{"formula": "Mg2BiBr", "sg": "R-3m", "xc": "MACE-MPA-0 (machine-learned potential)", "elastic stiffness coefficient c11 [GPa]": 38.52, "elastic stiffness coefficient c12 [GPa]": 35.31, "elastic stiffness coefficient c13 [GPa]": 24.42, "elastic stiffness coefficient c33 [GPa]": 52.09, "elastic stiffness coefficient c44 [GPa]": 2.72}
{"formula": "GaAlN2", "sg": "Pm", "case": "+1.5% biaxial strain in the (100) plane, other dimensions held", "xc": "PBEsol", "average nearest-neighbor distance ⟨d_NN⟩ [Å]": 2.067, "distance from gallium to the closest atom in its first coordination shell [Å]": 2.086, "d_max from Ga to its first coordination shell [Å]": 2.132}
{"formula": "Zn3SSeTe", "sg": "Cm", "xc": "HSE06@PBE", "theoretical energy band gap [eV]": 1.87}
{"formula": "TaGe", "sg": "Cmmm", "xc": "PBE", "density of states within about 0.4 eV of the Fermi energy [states/eV per atom]": 0.837}
{"formula": "Ba3AlAs3", "sg": "Cmce", "xc": "HSE06@PBE", "theoretical minimum direct energy gap [eV]": 1.307}
{"formula": "ordered Hf0.75Zr0.25O2", "sg": "Amm2", "case": "under uniaxial strain of -1.6% in the [100] direction", "xc": "optB88-vdW", "average volume per atom [Å³ per atom]": 11.0}
{"formula": "rock-salt tin monosulfide", "xc": "PBEsol", "remark": "without LO-TO splitting", "highest optical phonon frequency at Γ [cm-1]": 42}
{"formula": "InGaNSb", "sg": "P3m1", "case": "-1% biaxial strain in the (0001) plane", "xc": "LDA", "remark": "doubtful", "average Fermi velocity [10⁵ m/s]": 4.561}
{"formula": "Zr4WSi5", "sg": "R-3m", "case": "at 6 GPa", "xc": "PW91", "theoretical energy band gap [eV]": 0.00}
{"formula": "Rb2MoO4", "sg": "Fd-3m", "xc": "PBEsol", "effective mass of electrons [mₑ]": 3.29}
{"formula": "MnCuTe2", "sg": "P4/mmm", "xc": "PBEsol", "crystal density [g/cc]": 7.435, "average nearest-neighbor distance ⟨d_NN⟩ [Å]": 2.747, "cell parameter a [Å]": 3.885, "unit-cell parameter c [Å]": 5.531, "average distance from the Mn site to its 6 nearest neighbors [Å]": 2.753}
{"formula": "Nb2Ta3", "sg": "I4/mmm", "xc": "PET-MAD-S 1.6 (machine-learned potential)", "remark": "without LO-TO splitting", "highest optical phonon frequency at Γ [cm-1]": 167}
{"formula": "Mg3Cu3As4", "sg": "P-43m", "xc": "PBE", "average volume per atom [Å³ per atom]": 20.4}
{"formula": "CoFeNi2", "sg": "P4mm", "case": "-1% uniaxial strain along [001]", "xc": "PBE", "cell parameter a [Å]": 2.497, "unit-cell parameter c [Å]": 7.097, "crystal density [g/cc]": 8.711, "average nearest-neighbor distance ⟨d_NN⟩ [Å]": 2.477, "distance from nickel to the closest atom in its first coordination shell [Å]": 2.457, "d_max from Ni to its first coordination shell [Å]": 2.508}
{"formula": "ordered Mg0.5Cd0.5F2", "sg": "Cmmm", "case": "(010)-plane biaxial strain: -3%", "xc": "LDA", "remark": "without LO-TO splitting", "highest optical phonon frequency at Γ [cm-1]": 612}
{"formula": "La2MoFeGe2", "sg": "P-4m2", "xc": "SevenNet-0 (machine-learned potential)", "remark": "doubtful: it relaxed to a cell whose proportions differ from the given one's by over 8%", "shear modulus (VRH average) [GPa]": 16.92, "Hill-averaged Young's modulus [GPa]": 46.46, "elastic stiffness coefficient c11 [GPa]": 91.91, "elastic stiffness coefficient c12 [GPa]": 63.84, "elastic stiffness coefficient c13 [GPa]": 52.09, "elastic stiffness coefficient c33 [GPa]": 59.45}
{"formula": "ordered Ba0.5Sr0.5ZrO3", "sg": "Imm2", "xc": "r2SCAN", "effective mass of electrons [mₑ]": 0.67}
{"formula": "C15 CaPd2", "sg": "Fd-3m", "xc": "PET-OMat-S (machine-learned potential)", "lowest optical phonon frequency at Γ (imaginary shown as negative) [cm-1]": 64.27}
{"formula": "VW2MoSi8", "sg": "P2/m", "case": "(010)-plane biaxial strain: -2%", "xc": "r2SCAN", "density of states within about 0.4 eV of the Fermi energy [states/eV per atom]": 0.231, "energy difference ΔE with respect to the unstrained lattice [meV atom⁻¹]": 20.54, "average in-plane stress (tensile positive) [GPa]": -12.98}
{"formula": "ordered Zr0.5Ti0.5H", "sg": "Pmm2", "xc": "PET-OMat-S (machine-learned potential)", "average volume per atom [Å³ per atom]": 11.6}
{"formula": "ordered Cd0.5Hg0.5S", "sg": "P-4m2", "xc": "r2SCAN", "remark": "without LO-TO splitting", "highest optical phonon frequency at Γ [cm-1]": 279}
{"formula": "NaZnP", "sg": "P4/nmm", "xc": "GW (G0W0@PBE)", "theoretical energy band gap [eV]": 1.66}
{"formula": "ordered W0.8Mo0.2N", "sg": "P-6m2", "case": "under uniaxial strain of +1% in the [0001] direction", "xc": "PBEsol", "density of states within about 0.2 eV of the Fermi energy [states/eV per atom]": 0.563, "energy difference ΔE with respect to the unstrained lattice [meV atom⁻¹]": 1.692, "σ (uniaxial, tension positive) [GPa]": 5.679}
{"formula": "CaAl2", "sg": "P6/mmm", "case": "P-3m1 starting geometry", "observed": "CaAl2 (Fd-3m): volume = 21.49 Å³/atom (diffraction)", "xc": "PBE", "average volume per atom [Å³ per atom]": 22.6}
{"formula": "Ge2In2STe4", "sg": "Cm", "case": "at 2 GPa", "xc": "LDA", "density of states within about 0.2 eV of the Fermi energy [states/eV per atom]": 0.238}
{"formula": "PbSiGe2", "sg": "Pmm2", "case": "+4.5% uniaxial strain along [100]", "xc": "rev-vdW-DF2", "average volume per atom [Å³ per atom]": 27.7}
{"formula": "Mg7S6Se", "sg": "Imm2", "xc": "PBEsol", "formation energy from the elements [eV atom⁻¹]": -1.38}
{"formula": "MoReS4", "sg": "P-3m1", "xc": "PBEsol", "remark": "doubtful: it includes the strain energy of another functional's geometry", "formation energy from the elements [eV atom⁻¹]": -0.65}
{"formula": "IrPdGe", "sg": "P63/mmc", "case": "with the lattice vectors of IrNiGe", "xc": "PBEsol", "average nearest-neighbor distance ⟨d_NN⟩ [Å]": 2.449, "average distance from the Pd site to its 3 nearest neighbors [Å]": 2.326}
{"formula": "sulvanite-type copper tantalum sulfide", "observed": "a = 5.519 Å (powder, X-ray diffraction)", "xc": "PBEsol", "crystal density [g/cc]": 5.177, "average nearest-neighbor distance ⟨d_NN⟩ [Å]": 2.316, "cell parameter a [Å]": 5.432, "average distance from the Ta site to its 4 nearest neighbors [Å]": 2.304}
{"formula": "W2MoO9", "sg": "Cmmm", "xc": "PET-OMAD-S (machine-learned potential)", "average volume per atom [Å³ per atom]": 15.0}
{"formula": "MnFe2Co2", "sg": "Fmmm", "case": "(001)-plane biaxial strain: -1%", "xc": "PBE", "average volume per atom [Å³ per atom]": 11.1}